AgMnTe2 in R-3m was studied in DFT (r2SCAN), where its sizes of spin moments (with spin-orbit coupling, Mn) equals 4.22 μB and its net spin moment (with spin-orbit coupling) equals 4.06 μB per formula unit.

Within r²SCAN with spin–orbit coupling, monoclinic ytterbium tin bromide (YbSnBr₄) in P2/m, No. 10 is found to have a valence spin splitting of 0.00 meV, a valence spin splitting coefficient α of 0.00 eV Å, a conduction spin splitting of 0.00 meV and a conduction spin splitting coefficient α of 0.00 eV Å.

trigonal NiScIO₆ in P-31c, No. 163 was studied in DFT (r2SCAN), where its mean Bader charge (Ni) equals 1.42 e, its mean Bader charge (Sc) equals 2.12 e, its mean Bader charge (I) equals 3.61 e and its mean Bader charge (O) equals -1.19 e.

tetragonal Ni-Cu-In compound NiCuIn₄ in I4/mcm, No. 140 was studied in DFT (r2SCAN), where its formation energy equals -0.07 eV/atom.

GeOSe in I212121 was studied in DFT (r2SCAN), where its energy above hull equals 123 meV/atom, its cohesive energy equals 4.03 eV/atom and its density equals 4.17 g/cm³.

Within DFT (r2SCAN), cubic V-Co-Ru-Sn compound VCoRuSn in F-43m, No. 216 is found to have a states at Fermi level with spin-orbit coupling of 0.12 per eV per atom.

Experiment gives C7H7NO2 (P21) a volume of 9.50 Å³/atom (293 K, diffraction). Within r²SCAN+rVV10, monoclinic C₇H₇NO₂ in P2₁, No. 4 is found to have a volume of 8.7 Å³/atom.

Within DFT (r2SCAN), monoclinic V-Ru-Ir compound V₂Ru₃Ir in P2/m, No. 10 is found to have a states at Fermi level with spin-orbit coupling of 0.77 per eV per atom and a cohesive energy with spin-orbit coupling of 5.92 eV/atom.

Within DFT (r2SCAN), tetragonal Ta-W-Mn compound Ta₄W₃Mn in P4/mmm, No. 123 is found to have a formation energy of -0.08 eV/atom.

orthorhombic Zr₂At₃Cl₃ in Amm2, No. 38 was studied in r²SCAN shifted to the HSE06 gap with spin–orbit coupling, where its refractive index at long wavelengths equals 3.24, its electronic permittivity equals 10.5, its birefringence at long wavelengths equals 2.416, its birefringence at 589 nm equals 1.968, its onset of direct absorption at 1 per μm equals 0.77 eV and its computed onset above band gap equals 0.07 eV.

Within r²SCAN+rVV10, orthorhombic K₂B₂S₅ in Pnma, No. 62 is found to have a formation energy of -0.91 eV/atom.

Within DFT (r2SCAN), Pr2Fe2Si2C in C2/m is found to have an elastic constant (C44) of 74.5 GPa, an elastic constant (C55) of 44.1 GPa, an elastic constant (C66) of 64.8 GPa, an elastic constant (C15) of 0.4 GPa, an elastic constant (C25) of 1.7 GPa and an elastic constant (C35) of -35.6 GPa.

Fe2Rh3Cu in P4/mmm was studied in DFT (r2SCAN), where its site moments (Fe) equals 3.41 μB and its site moments (Cu) equals 0.08 μB.

Within r²SCAN+U+rVV10, monoclinic rubidium lead vanadium chloride (RbPb₂VCl₈) in P2/m, No. 10 is found to have a hole mass (along b) of 4.3 m_e and a hole mass (along c) of 4.4 m_e.

Within DFT (r2SCAN), orthorhombic tantalum tungsten silicide (TaW₂Si₆) in C222, No. 21 is found to have a colour CIELAB (L*) of 77, a colour CIELAB (a*) of -1, a colour CIELAB (b*) of 1 and a colour CIELAB (C*) of 1.

monoclinic KFeP₂S₇ in C2, No. 5 was studied in r²SCAN shifted to the HSE06 gap, where its computed onset above band gap equals 0.12 eV, its onset of direct absorption at 10 per μm equals 2.59 eV, its direct absorption at 589 nm equals 0.00 per μm and its efficiency of an ideal solar cell 0.5 μm thick by direct absorption equals 16.5 %.

triclinic Pu₂Te₄O₁₁Cl₂ in P-1, No. 2 was studied in r²SCAN shifted to the HSE06 gap, where its refractive index at 589 nm (at 19° from b) equals 1.97, its refractive index at 589 nm (at 27° from a) equals 2.09 and its refractive index at 589 nm (at 57° from c) equals 2.16.

monoclinic Gd₅O₄(SeO₃)₂Cl₃ in C2/m, No. 12 was studied in DFT (r2SCAN), where its hole mass (along b) equals 0.75 m_e.

Within DFT (r2SCAN), tetragonal Fe-Co-Ni compound FeCoNi₂ in P4/mmm, No. 123 is found to have a site moments (Fe) of 3.04 μB, a site moments (Co) of 1.86 μB and a site moments (Ni) of 0.74 μB.

orthorhombic Sr-Pd-In compound SrPdIn in Pbcm, No. 57 was studied in DFT (r2SCAN), where its field gradient Vzz (Sr) equals -4.47 ×10²¹ V/m², its field gradient's asymmetry (Sr) equals 0.27, its quadrupole coupling size (Sr) equals 33.0 MHz, its highest NQR line (Sr) equals 5.47 MHz, its field gradient Vzz (Pd) equals 8.68 ×10²¹ V/m² and its field gradient's asymmetry (Pd) equals 0.19.

Within DFT (r2SCAN), monoclinic Fe-Co-Ga compound Fe₈Co₂Ga in C2/m, No. 12 is found to have a resistivity times mean free path along worst axis of 13.8 ×10⁻¹⁶ Ω m² and a spin polarisation of current of 82 %.

Within r²SCAN+rVV10, tetragonal strontium calcium chloride (Sr₂CaCl₆) in P4₂/mnm, No. 136 is found to have an electron density of states mass of 0.48 m_e, an effective density of conduction states at 300 K of 8.4e+18 per cm³, a distance to the next conduction band of 0.21 eV, a hole mass of 2.7 m_e, a hole density of states mass of 2.6 m_e and an effective density of valence states at 300 K of 1e+20 per cm³.

Within hybrid DFT (HSE06), tetragonal K₃RuO₄F in I4/mcm, No. 140 is found to have a computed band gap of 2.70 eV.

Within r²SCAN+rVV10, triclinic silver copper palladium bromide (Ag₂CuPdBr₆) in P1, No. 1 is found to have an energy above hull of 47 meV/atom, a cohesive energy of 2.75 eV/atom and a density of 5.58 g/cm³.